Calculated properties

With DFT-HSE06, we obtain for Sr2ScAsO6 [Fm-3m] a calculated least direct gap of 5.44 eV, a density of 5.49 g/cm³ and an energy above competing phases of 40 meV/atom.
With r²SCAN+rVV10, we obtain for LuZnPSe [P6₃mc] a volume of 22 Å³ per atom.
With DFT-PBE, we obtain for YMn₄Fe₄Ga₄ [I4/mmm] a largest atomic moment of 2.72 μB, a magnetisation of 0.00 T, a size of the spin polarisation at Fermi level of 0.0 % and a lead of parallel spins over the best other order of -5 meV per magnetic atom.
Calculations on CsTlF₂ [C2/c] with r²SCAN+rVV10 yield a shear modulus of 10 GPa and a Young's modulus of 26 GPa.
Calculations on HfCoGa [P-62m] with DFT-r2SCAN yield a density of 11.27 g/cm³, a cohesive energy of 5.16 eV/atom and a states at Fermi level of 0.58 per eV per atom.
With DFT-r2SCAN, we obtain for Fe₂IrO₆ [P4₂/mnm] a volume of 10 Å³ per atom.
Calculations on Cs2OsO4 [P-62m] with DFT-r2SCAN yield a volume of 20 Å³ per atom.
With r²SCAN+rVV10, we obtain for BiCuS₂ [Cmc2₁] a formation energy of -0.4 eV per atom. In experiments on BiCuS2 (Pnma), the formation enthalpy is -138.2 kJ/mol (298 K, EMF).
Calculations on MgCdI₄ [Cm] (gap: HSE06, wavelength: 589, thickness: 500) with r²SCAN+rVV10 with independent particles and HSE06's gap, where absorption reaches 1 per μm (remark: by direct transitions alone, 0.39 eV above the indirect gap) yield a photon energy at which absorption reaches 1 per μm of 3.78 eV.
With DFT-r2SCAN, we obtain for Tl₄Ca₃F₁₂ [R3̄m] a density of 5.55 g/cm³, an energy above competing phases of 55 meV/atom and a cohesive energy of 4.32 eV/atom.
Calculations on HoAu [Cmcm] with DFT-PBE yield a volume of 24 Å³ per atom. Experimentally, HoAu (Pm-3m) has a volume of 22.20 Å³/atom (diffraction).
Calculations on BaB₂O₄ (barium borate) [C2/c] with DFT-r2SCAN yield a formation energy of -2.9 eV per atom.